DFT results

We ran GFN1-xTB (tight binding) on ordered Ge0.375Si0.625 (Cmm2) (uniaxial strain ∥ [010]: +1.6%, transverse dimensions constant) (remark: without LO-TO splitting) and found that its top optical phonon is 427 cm-1.
When Zr4MoNi (F-43m) is calculated with DFT-PBE, the energy of formation is -0.20 eV/atom.
When ordered In0.4Al0.6P0.4As0.6 (R3m) is calculated with PBEsol+D3, the calculated band gap is 0.87 eV.
We ran PET-OMat-S (machine-learned potential) on NaLiAg2Te2 (P-3m1) (remark: without LO-TO splitting) and found that its top optical phonon is 228 cm-1.
When Fe2CoNi (P4mm) (+4.5% uniaxial strain along [110], other dimensions held) is calculated with DFT-PBEsol, the mean distance to the nearest neighbour is 2.423 Å, the shortest distance from Fe to its first shell of neighbours is 2.410 Å and the longest distance from Fe to its first shell of neighbours is 2.949 Å.
When W2MoCrN4 (P3m1) is calculated with r²SCAN+rVV10 (remark: doubtful: it includes the strain energy of another functional's geometry), the energy of formation is -0.48 eV/atom.
We ran DFT-PBEsol on VSiC2 (P63mc) (in the ZrSiC2 lattice) and found that its mean distance to the nearest neighbour is 2.020 Å and its mean distance from the V site to its 4 nearest neighbours is 2.070 Å.
When CuZr (Pm-3m) (ε_biax = +1.5% in the (111) plane) is calculated with DFT-PBE (remark: doubtful), the net moment is 0.20 μB/atom.
When Si2CGe (R3m) (+1.5% [11-20] uniaxial strain) is calculated with PET-OMat-S (machine-learned potential), the volume is 15.5 Å³/atom.
We ran DFT-PBE on BAlPSb (Pmm2) and found that its energy of formation is 0.10 eV/atom.
Experiment gives IrTe2 (C2) a volume of 23.77 Å³/atom (100 K, diffraction). We ran DFT (LDA) on 1T-iridium ditelluride and found that its volume is 23.5 Å³/atom.
We ran DFT-r2SCAN on CaPbHf2O6 (Amm2) and found that its energy of formation is -3.26 eV/atom.